Computed values

We ran HSE06@PBE on BiAgK<sub>2</sub>Cl<sub>6</sub> [Fm-3m] and found that its calculated minimum direct band gap is 3.906 eV.

We ran HSEsol on beta-SiC (-0.5% biaxial strain in the (001) plane) and found that its calculated minimum direct band gap is 5.697 eV. In the lab, unstrained SiC (cubic, F-43m) shows a smallest direct gap of 6.0 eV (300 K).

We ran PBE+D3(BJ) on rocksalt KI and found that its calculated minimum direct band gap is 3.914 eV. In experiments on it, the band gap is 6.3 eV (direct).

When B<sub>2</sub>NP [P-4m2] (+1% uniaxial strain along [001], other dimensions held) is calculated with GW (G₀W₀@PBEsol), the calculated minimum direct band gap is 1.379 eV.

We ran rSCAN on antifluorite Mg<sub>2</sub>Si (+2.4% uniaxial strain along [111], other dimensions held) and found that its calculated minimum direct band gap is 2.178 eV. In experiments on unstrained Mg2Si (Fm-3m), the smallest direct gap is 2.17 eV.

We ran GW (G₀W₀@PBE) on Nowotny–Juza ZnLiN and found that its calculated minimum direct band gap is 1.349 eV. When it is measured, the band gap is 1.98 eV (photoacoustic spectroscopy).

We ran PBE0@PBE on PdLi<sub>2</sub>O<sub>2</sub> [Immm] (-0.75% uniaxial strain along [010]) and found that its calculated minimum direct band gap is 4.464 eV.

We ran GW (G₀W₀@PBE) on GaAs (-3% biaxial strain in the (001) plane, other dimensions held) and found that its calculated minimum direct band gap is 1.824 eV. In the lab, unstrained GaAs (ZnS type, F-43m) shows a band gap of 1.35 eV (298 K).

When Pt<sub>2</sub>Ti<sub>2</sub>GeSi [P-4m2] (+2.25% shear strain between [001] and [110]) is calculated with r2SCAN0, the calculated minimum direct band gap is 2.482 eV.

We ran PBE0 on AlGaScN<sub>3</sub> [P3m1] (on the lattice of ScInAlN3) and found that its calculated minimum direct band gap is 3.967 eV.

We ran HSE06+D3(BJ) on ZnO (+3.6% biaxial strain in the (0001) plane, other dimensions held) and found that its calculated minimum direct band gap is 2.385 eV. Experiment gives unstrained ZnO (wurtzite, P63mc) a band gap of 3.2 eV.

When rocksalt CaSe [Fm-3m] (-3% biaxial strain in the (001) plane) is calculated with PBE0, the calculated minimum direct band gap is 4.512 eV. As measured, unstrained CaSe (NaCl type, Fm-3m) has a smallest direct gap of 4.9 eV (single crystal, 2 K, direct gap at X point).